First-principles data

Y-Au-Bi compound YAuBi [F-43m, No. 216] by r2SCAN+rVV10 → mean atomic volume 27.0 Å^3/atom
CsN3 [Pnma] by r2SCAN+rVV10 → density 3.15 g/cm³, formation energy ΔE_cp relative to the most competing phases 31 meV atom⁻¹, cohesive energy per atom 4.01 eV atom⁻¹ [expt.: CsN3 (I4/mcm): density = 3.5 g/cm³ (approximate)]
YOF [P21/c, No. 14] by PBEsol, at the ground state's structure → Ce(III) 5d level depth below E_C (est.) 0.64 eV
PbSbO2Cl [I4mm, No. 107] by HSE06 → computed smallest direct band-gap energy E_g,dir 3.00 eV
ruthenium iridium phosphide RuIrP [F-43m, No. 216] by r2SCAN → enthalpy of formation -0.43 eV atom⁻¹
thorium brannerite (ThTi2O6) by r2SCAN → mean atomic volume 12.9 Å^3/atom [expt.: volume = 12.86 Å³/atom (diffraction)]
Ge2O3Cl2 [P321] by HSE06 → computed VBM–CBM gap 5.70 eV
SnS:Na (N_Na = 10^19.7 cm⁻³, T_growth = 280 °C, anion share = 1) by VASP (PBEsol) → log₁₀ of the valence-band hole concentration in cm⁻³ 19.70, acceptor ionisation energy 0.00140 eV, supersaturation of the dopant -0.0994 eV
NaBH3 [R-3m, No. 166] by r2SCAN → net magnetic moment μ 0.00 Bohr magnetons per atom
Mg2Ni5B2 [R-3m] by r2SCAN → computed VBM–CBM gap 0.00 eV
Mg3I5Cl [P31m, No. 157], ion: Mn2+ by a hybrid's calculation of manganese's light (HSE06 ΔSCF on r2SCAN+U's structure, scaled to measurement) → emission energy E_em of Mn²⁺ 1.93 eV
1T-SiTe2 by r2SCAN+D4 → density 5.58 g/cm³, formation energy ΔE_cp relative to the most competing phases 131 meV atom⁻¹, total density of states (TDOS) at E_F 0.49 per eV per atom [expt.: SiTe2 (phase not stated): density = 4.39 g/cm³]
B2 TaRu [Pm-3m, No. 221] by PBE → density 14.65 g/cm³, formation energy ΔE_cp relative to the most competing phases 35 meV atom⁻¹, cohesive energy per atom 7.72 eV atom⁻¹, total density of states (TDOS) at E_F 1.74 per eV per atom [expt.: TaRu (L1_0, P4/mmm): density = 14.83 g/cm³]
Si: silicon with 1 As added and 2 Si removed, structure 53f05a by r2SCAN → net change in energy since the start -1.05 eV
palladium phosphide Pd2P [P-62m, No. 189], (11-21) slab by r2SCAN → E_surf 0.69 J m-2
Nb2CS2 [R-3m] by r2SCAN+rVV10 → net magnetic moment μ 0.00 Bohr magnetons per atom